First-principles data

| Compound | Space group | System | Method | Remark | Result | experimental value |
|---|---|---|---|---|---|---|
| Ca3GeO5 | P-43m, no. 215 | - | PBEsol | without LO-TO splitting | highest phonon wavenumber at q = 0 (without LO–TO splitting) 754 cm^-1 | - |
| hafnium vanadium antimonide (Hf6VSb2) | P-62m, no. 189 | - | SCAN+rVV10 | doubtful: it includes the strain energy of another functional's geometry | heat of formation -0.36 eV/atom | - |
| Al3BNP3 | Cm, no. 8 | - | revM06 | - | calculated band gap 2.42 eV | - |
| Cd3Be2S3Te2 | I-4m2, no. 119 | - | r²SCAN | - | calculated Eg (direct) 1.070 eV | - |
| AgNCO | Cmcm | - | GW (G0W0@r²SCAN) | - | calculated Eg (direct) 3.893 eV | - |
| AlBN2 | R3m | - | SCAN | - | calculated Eg (direct) 4.600 eV | - |
| gold copper aluminum telluride (Au2CuAlTe4) | Fmm2, no. 42 | - | PBEsol | - | mean atomic volume 28.2 A^3/atom | - |
| TiTaNiGa5 | P4/mmm | on the lattice of TiTaNiAl5 | PBEsol | - | polycrystalline transverse sound velocity 2.691 km s⁻¹; Debye temperature from elastic wave velocities 362.3 K | - |
| CrB-type NbB | Cmcm | +2% uniaxial strain along [100], other dimensions held | PBEsol | - | electronic density of states near the Fermi level (within about 0.2 eV) 0.242 states/eV per atom; mean Fermi velocity ⟨vF⟩ 5.785 10⁵ m/s; strain energy Es 6.649 meV per atom; tension-positive uniaxial stress 9.463 GPa | - |
| Pb2GeO4 | I4/mmm, no. 139 | at a pressure of 16 GPa | r²SCAN | - | mean atomic volume 12.3 A^3/atom | - |
| EuGe2P2 | R-3m | - | BEEF-vdW | - | magnetic moment per atom 1.40 μB/atom | - |
| intermetallic Rh5Co | P-3m1, no. 164 | under biaxial strain of +0.5% in the (0001) plane | PBEsol+DMFT | - | long-time d-shell moment in the paramagnet (maximum over sites) 1.000 Bohr magnetons; instantaneous d-shell moment (maximum over sites) 1.762 Bohr magnetons; QP mass enhancement 1.655 | - |
| intermetallic Ti6CrMn5 | Cmmm, no. 65 | - | MACE-MPA-0 (machine-learned potential) | - | polycrystalline shear modulus in the Voigt-Reuss-Hill approximation 61.42 GPa; Hill Young's modulus EH 163.2 GPa; Poisson's ratio (Voigt–Reuss–Hill average) 0.328; longitudinal wave speed cL in a polycrystal 6.138 km s⁻¹; polycrystalline transverse sound velocity 3.103 km s⁻¹; Debye temperature from elastic wave velocities 436.9 K | - |
| W2TaS4Te2 | P3m1, no. 156 | - | r²SCAN+D3(BJ) | doubtful: it includes the strain energy of another functional's geometry | heat of formation -0.69 eV/atom | - |
| titanium lead nitride (Ti2PbN) | R-3m, no. 166 | - | PET-MAD-S 1.6 (machine-learned potential) | - | frequency of the lowest Γ-point optical mode (negative values denote imaginary frequencies) 69.65 cm^-1 | - |
| C6H13ClN2 | Cmc21, no. 36 | at a pressure of 2 GPa | rVV10 | - | mean atomic volume 7.3 A^3/atom | C6H13ClN2 (Cmc21) at ambient pressure: volume = 8.63 Å³/atom (295 K, diffraction) |
| Fe6CGe2 | P-62m, no. 189 | - | PBEsol | - | magnetic moment per atom 1.31 μB/atom | - |
| Mg3As2O8 | Cmce | - | PBEsol | - | heat of formation -2.10 eV/atom | Mg3As2O8 (phase not stated): formation enthalpy = -3059.8 kJ/mol, or -2.4394 eV/atom (single crystal, 298.15 K) |
| L10 CoPt | P4/mmm, no. 123 | -0.5% strain applied along the [001] axis | PBEsol | - | electronic density of states near the Fermi level (within about 0.2 eV) 1.099 states/eV per atom; mean Fermi velocity ⟨vF⟩ 3.837 10⁵ m/s; DOS spin polarization near EF -62.02 %; highest spin moment of any atom 1.832 Bohr magnetons; strain energy Es 0.341 meV per atom; tension-positive uniaxial stress -1.186 GPa | CoPt (P4/mmm): ordered moment = 1.7 μB (for Co, on a powder) |
| SnPb3SSe3 | I4mm, no. 107 | - | MACE-MPA-0 (machine-learned potential) | - | frequency of the lowest Γ-point optical mode (negative values denote imaginary frequencies) -28.54 cm^-1 | - |
| La3SnC2 | I4/mmm | - | MACE-MPA-0 (machine-learned potential) | - | heat of formation -0.15 eV/atom | - |
| calcium platinum silicide (Ca2Pt6Si) | C2/m, no. 12 | - | PBEsol | - | Debye temperature from elastic wave velocities 271.2 K | - |
| intermetallic Pt3PdNi4 | Pmm2, no. 25 | - | HSE06 | doubtful | heat of formation -0.22 eV/atom | - |
| intermetallic Ta8Zn | I4/mmm, no. 139 | - | PET-OMAD-S (machine-learned potential) | - | compression modulus 179 GPa | - |